DFT results

zinc gallium aluminum oxide Zn₃GaAlO₆ (space group R3m), uniaxial [0001] strain of -1.5% / SevenNet-0 (machine-learned potential) / mean atomic volume 11.2 Å³/atom
Sc-Hf-Nb compound ScHf₂Nb (space group Pmm2), (001)-plane biaxial strain: -3% / PBE / mean atomic volume 20.9 Å³/atom
wurtzite InSb, (0001)-plane biaxial strain: -1% / PBEsol / mean atomic volume 34.2 Å³/atom [experiment: unstrained InSb (F-43m): volume = 33.85 Å³/atom (diffraction)]
lanthanum yttrium scandium oxide LaY₂ScO₆ (space group R3), uniaxial [11-20] strain of -2% / MACE-MPA-0 (machine-learned potential) / mean atomic volume 14.5 Å³/atom
corundum-type Mg₄Ta₂O₉ (space group P-3c1), (11-20)-plane biaxial strain: -2.4% / PBEsol / mean atomic volume 10.4 Å³/atom [experiment: unstrained Mg4Ta2O9 (P-3c1): volume = 10.82 Å³/atom (diffraction)]
SiCO₄ (space group Cc) / RPBE / mean atomic volume 10.8 Å³/atom
Ta₄TeSe₇ (space group P3m1) / LDA / mean atomic volume 21.2 Å³/atom
tungsten tin carbide WSnC₂ (space group P3m1) / PET-OMat-S (machine-learned potential) / mean atomic volume 15.0 Å³/atom
monoclinic CsHSO₄, (100)-plane biaxial strain: -1% / PBE / mean atomic volume 17.4 Å³/atom [experiment: unstrained CsHSO4 (P21/c): volume = 16.35 Å³/atom (diffraction)]
tungsten molybdenum oxide WMoO₄ (space group Cmmm) / PBEsol / mean atomic volume 10.9 Å³/atom
vanadium cobalt silicide V₄Co₁₁Si₅ (space group R-3m) / PBE / mean atomic volume 11.3 Å³/atom
Pb-Rh compound Pb₂Rh (space group I4/mcm) / revTPSS / mean atomic volume 21.4 Å³/atom [experiment: volume = 21.64 Å³/atom (diffraction)]
Ni-Cu-Al compound NiCuAl₆ (space group P-6m2), at 3 GPa / MACE-MPA-0 (machine-learned potential) / mean atomic volume 14.6 Å³/atom
PtCoOSe (space group R3m), -1.2% biaxial strain in the (10-10) plane / PBE / mean atomic volume 14.1 Å³/atom
niobium titanium silicide NbTi₃Si₈ (space group Pmm2), uniaxial [100] strain of -2% / PET-OMat-S (machine-learned potential) / mean atomic volume 14.4 Å³/atom
hexagonal BaTiO₃ / rigid-ion Morse (force field) / mean atomic volume 13.3 Å³/atom [experiment: volume = 13.21 Å³/atom (296 K, diffraction)]
TaWS2Se2 (space group P3m1), +1.5% biaxial strain in the (0001) plane / r2SCAN+rVV10 / mean atomic volume 20.6 Å³/atom
HgZn₃S₂Se₂ (space group Cm), uniaxial [100] strain of -1.5% / r2SCAN / mean atomic volume 22.5 Å³/atom
tin oxide SnO₂ (space group R32) / MACE-MPA-0 (machine-learned potential) / mean atomic volume 26.8 Å³/atom [experiment: SnO2 (P42/mnm): volume = 11.91 Å³/atom (diffraction)]
Ir-Co-Pt-Al compound Ir₂CoPtAl₄ (space group Cmmm) / r2SCAN / mean atomic volume 13.2 Å³/atom
Ga₂AlP₂As (space group P3m1), uniaxial [1-100] strain of +1% / PBEsol / mean atomic volume 21.1 Å³/atom
Ge₃Si₅C₄ (space group Pm), (100)-plane biaxial strain: +2.4% / r2SCAN / mean atomic volume 14.0 Å³/atom
alpha-Ta₂C / revPBE / mean atomic volume 14.1 Å³/atom [experiment: volume = 13.77 Å³/atom (293 K, diffraction)]
scandium yttrium aluminum nitride Sc₃Y₂Al₃N₈ (space group Cm) / PBE / mean atomic volume 11.6 Å³/atom